With GW (G0W0@LDA), we obtain for BN (F-43m) (-2% biaxial strain in the (001) plane) a calculated minimum direct energy gap of 10.98 eV. In experiments on BN (hexagonal (layered), P63/mmc), the smallest direct gap is 6.42 eV (film, 300 K, photocurrent excitation spectroscopy).
With PBE, we obtain for ZrTiSi₄ (Amm2, #38) a lattice parameter along the a axis of 3.627 Å, a unit-cell parameter b of 3.622 Å, a lattice parameter c of 14.25 Å, a mass per unit volume of 4.460 g cm⁻³ and an average nearest-neighbor distance of 2.544 Å.
Calculations on KRbGe₂O₃ (R-3m, #166) with LDA yield a calculated minimum direct energy gap of 1.082 eV.
With LAK, we obtain for Nb2CN (P4/mmm) an average volume per atom of 11.2 Å³ per atom.
With PET-MAD-S 1.6 (machine-learned potential), we obtain for PtPdTe₂Se₂ (P3m1, #156) (+2% uniaxial deformation along [11-20]) a strain energy E_s of 2.578 meV/atom and an applied uniaxial stress (σ > 0 for tension) of 1.786 GPa.
Calculations on Sn3STe2 (P-3m1) with mBJ (remark: doubtful: the gap is so narrow that the bands may be crossed or inverted) yield a calculated bandgap energy of 0.02 eV.
With PBE, we obtain for ScGaO₃ (Cm, #8) an average distance from the Sc site to its first coordination shell of 2.091 Å.
Calculations on Y2GeSiO7 (Cm) (-0.75% biaxial strain in the (010) plane) with MACE-MPA-0 (machine-learned potential) yield a strain energy E_s of 0.946 meV/atom and a direction-averaged in-plane stress σ_ip (positive for tension) of -1.447 GPa.
Calculations on Mg₃Hg₃Zn₂Se₈ (Cmm2, #35) with PBEsol yield a calculated minimum direct energy gap of 0.575 eV.
With HSE06@PBE, we obtain for 2H-GaP (-1% (10-10) biaxial strain) a calculated bandgap energy of 2.02 eV. In experiments on GaP (P63mc), the band gap is 2.19 eV (nanostructure, film, 10 K, photoluminescence excitation).
With r2SCAN, we obtain for PtAgCuAl (Pmmm, #47) (-1.6% uniaxial deformation along [010]) a density of states within about 0.2 eV of the Fermi energy of 0.349 states/eV per atom, a Fermi-surface average of v_F of 7.682 10⁵ m/s, a strain energy E_s of 0.519 meV/atom and an applied uniaxial stress (σ > 0 for tension) of -0.538 GPa.
Calculations on HfZrW2Cr2 (Imm2) (+0.8% uniaxial strain along [010]) with SevenNet-0 (machine-learned potential) yield an average volume per atom of 16.9 Å³ per atom.
With PET-OMAD-S (machine-learned potential), we obtain for SnAl7 (P4/mmm) a bulk modulus of 71 GPa.
With PBEsol, we obtain for Föppl-structure LiO (+0.75% (0001) biaxial strain) an ε_zz (z normal to the (0001) plane) of -0.120 %.
Calculations on HfTi₃Si₄ (P2₁/m, #11) (P21/m atomic arrangement with 30% mixed pairs) with MS2 yield a density of states within about 0.4 eV of the Fermi energy of 0.356 states/eV per atom.
With HSEsol, we obtain for PtTa₂P₃F₃ (Cm, #8) a calculated bandgap energy of 0.81 eV.
With PBE, we obtain for KNaMg2As2 (P4mm) (+3% biaxial strain in the (100) plane, other dimensions held) a m_h* (harmonic average over directions) of 0.263 m₀, a strain energy E_s of 8.687 meV/atom and a direction-averaged in-plane stress σ_ip (positive for tension) of 1.691 GPa.
With PBEsol, we obtain for HfSiO₄ (I4₁md, #109) a calculated minimum direct energy gap of 3.385 eV.
With PBE, we obtain for calcite-type InBO3 (R-3c) a lattice parameter along the a axis of 4.891 Å, a lattice parameter c of 15.75 Å, a mass per unit volume of 5.302 g cm⁻³ and an average nearest-neighbor distance of 1.548 Å. In experiments on it, a = 4.78, c = 15.49 Å (G0_1 (calcite type)).
Calculations on a two-dimensional crystal of InSbSeTe₂ with HSE06 (remark: doubtful) yield an ionisation energy of 5.83 eV.
With PBE, we obtain for CuGaAsBr (I2₁2₁2₁, #24) (remark: doubtful: the gap is so narrow that the bands may be crossed or inverted) a calculated minimum direct energy gap of 0.202 eV.
Calculations on Hg₂SSe (P3m1, #156) with PBE yield a lattice parameter along the a axis of 4.327 Å, a lattice parameter c of 21.25 Å, a mass per unit volume of 7.405 g cm⁻³, an average nearest-neighbor distance of 2.630 Å, a smallest first-neighbour distance of mercury of 2.588 Å and a maximum distance from Hg to its first-shell neighbors of 2.716 Å.
With LDA, we obtain for RbF (F-43m, #216) (remark: doubtful: it includes the strain energy of another functional's geometry) a relative energy vs. the Pm-3m polymorph of 66.67 meV/atom.
With PBEsol, we obtain for LaZn (Pm-3m, #221) (using the YZn cell parameters) an average nearest-neighbor distance of 3.050 Å and an average of the 8 shortest interatomic distances from the La site of 3.050 Å.
With LDA, we obtain for As₄S₄TeSe (Imm2, #44) (+3% uniaxial deformation along [100]) (remark: doubtful: it relaxed to a cell whose proportions differ from the given one's by over 8%) a strain energy E_s of 5.937 meV/atom and an applied uniaxial stress (σ > 0 for tension) of 2.570 GPa.
Calculations on a two-dimensional crystal of WMoTe₄ (in-plane ε_xx = ε_yy = +2.4%) with PW91 yield a m_h* (harmonic average over directions) of 0.499 m₀.
With PBEsol, we obtain for HfSnO4 (P21/m) an average of the 4 shortest interatomic distances from the Sn site of 2.071 Å.
Calculations on Mg₂Zn₃O₅ (Cm, #8) (+1.5% uniaxial deformation along [100]) with LDA yield a maximum distance from Zn to its first-shell neighbors of 1.964 Å and an average transverse strain of -0.466 %.
With r2SCAN+rVV10, we obtain for GeSSe (P-3m1, #164) a density of states within about 0.2 eV of the Fermi energy of 0.146 states/eV per atom.
With PBE, we obtain for WMoN2 (Imm2) (+3.6% biaxial strain in the (001) plane) a maximum distance from W to its first-shell neighbors of 2.236 Å and an ε_zz (z normal to the (001) plane) of -2.225 %.
Calculations on Ga₂AlAs₃ (Imm2, #44) (-1.6% (001) biaxial strain) with PBE+D3(BJ) (remark: without LO-TO splitting) yield a top zone-centre optical mode of 373 cm^-1.
Calculations on In₃GaN₄ (Cm, #8) (+2.4% (001) biaxial strain) with CHGNet 0.3.0 (machine-learned potential) yield an average volume per atom of 15.2 Å³ per atom.